Calculated properties

In experiments on HgCl (I4/mmm), a = 4.482, c = 10.91 Å (β). When calomel (HgCl) is calculated with vdW-DF2, the lattice constant a is 4.689 Å and the lattice constant c is 11.353 Å.
Experiment gives Zr2Ag (I4/mmm) a = 3.253 Å (C11b). When Zr₂Ag (I4/mmm) is calculated with r²SCAN, the lattice constant a is 3.260 Å and the lattice constant c is 12.018 Å.
Measurements on Tl3PS4 (Pnma) find a volume of 26.53 Å³/atom (diffraction). When Tl₃PS₄ (Pnma) is calculated with B3LYP (remark: it relaxed far from the starting structure), the volume is 32.6 Å³/atom.
In experiments on B4C (R-3m), the bulk modulus is 255 GPa. When B₄C (Cm) is calculated with MS2, the bulk modulus is 252 GPa.
When NaYbS2 (R-3m) is calculated with PBE+D3, the formation energy is -1.67 eV/atom.
Measurements on Lu5Ge3 (P63/mcm) find a formation enthalpy of -745 kJ/mol, or -0.965 eV per atom (give or take 0.023, at 298 K). When Lu5Ge3 (P63/mcm) is calculated with HSE06+D3, the formation energy is -0.95 eV/atom.
Experimentally, Ge (Fd-3m) has a zone-centre LO phonon of 303 cm⁻¹ (298 K). When Ge is calculated with MS2 (remark: the same as without the splitting, since it has no polar mode), the highest phonon at Γ with LO-TO splitting is 297 cm⁻¹.
When B2 CsAu is calculated with vdW-DF-cx, the formation energy is -0.29 eV/atom.
Experiment gives KOs2O6 (Fd-3m) a Debye temperature of 280 K (β-pyrochlore). We ran BEEF-vdW on KOs2O6 (Fd-3m) and found that its longitudinal speed of sound is 6.01 km/s, its transverse speed of sound is 3.50 km/s and its Debye temperature is 470 K.
When scheelite-type BaWO₄ is calculated with HSEsol (remark: the highest polar mode's), the TO phonon at Γ is 831 cm⁻¹.
When MnWO₄ (P2/c) is calculated with HSE06 (remark: the highest of several in any direction), the LO phonon at Γ is 912 cm⁻¹.
When Heusler Ru₂TiSi is calculated with OFR2, the computed least direct gap is 0.60 eV.